{"compound": "Mn2PtBr8", "space_group": "C2/m", "method": "r²SCAN+U+rVV10", "maximum sphere-projected spin moment [μ_B]": 4.38}
{"compound": "h-lithium manganese borate", "method": "r²SCAN+U", "maximum sphere-projected spin moment [μ_B]": 4.14}
{"compound": "YbSbI6", "space_group": "C2", "method": "r²SCAN+rVV10", "maximum sphere-projected spin moment [μ_B]": 0.60}
{"compound": "GdPtBi", "space_group": "F-43m", "method": "r²SCAN+rVV10", "maximum sphere-projected spin moment [μ_B]": 7.05, "measured": "ordered moment 7.6 μB (half-Heusler (MgAgAs type), for Gd, 0 K, neutron powder diffraction)"}
{"compound": "LaMn2Si2", "space_group": "Imma", "method": "r²SCAN", "maximum sphere-projected spin moment [μ_B]": 3.69, "measured": "LaMn2Si2 (I4/mmm): ordered moment 2.74 μB (for Mn, 4.2 K, neutron powder diffraction)"}
{"compound": "KIrAsO6", "space_group": "P312", "method": "r²SCAN", "maximum sphere-projected spin moment [μ_B]": 1.02}
{"compound": "Ba3MnSb2O9", "space_group": "P-3m1", "method": "r²SCAN+U", "maximum sphere-projected spin moment [μ_B]": 4.20, "measured": "Ba3MnSb2O9 (C2/c): ordered moment 4.08 μB (for Mn, 2.3 K, powder neutron diffraction)"}
{"compound": "Bi2CoSbO8", "space_group": "Cmmm", "method": "r²SCAN+U", "maximum sphere-projected spin moment [μ_B]": 2.57}
{"compound": "V2CuGa", "space_group": "P4/mmm", "method": "r²SCAN", "maximum sphere-projected spin moment [μ_B]": 1.42, "relative energy of the lowest-lying non-altermagnetic spin structure (lowest altermagnet taken as zero) [meV per magnetic atom]": -45}
{"compound": "LiFeSi2O6", "space_group": "P21/c", "method": "r²SCAN+U", "maximum sphere-projected spin moment [μ_B]": 3.98, "relative energy of the lowest-lying non-altermagnetic spin structure (lowest altermagnet taken as zero) [meV per magnetic atom]": -3.6}
{"compound": "AgPb2PuO6", "space_group": "R3", "method": "r²SCAN+U", "maximum sphere-projected spin moment [μ_B]": 1.40}
{"compound": "Cs2InVBr6", "space_group": "Fm-3m", "method": "r²SCAN+U+rVV10", "maximum sphere-projected spin moment [μ_B]": 1.91}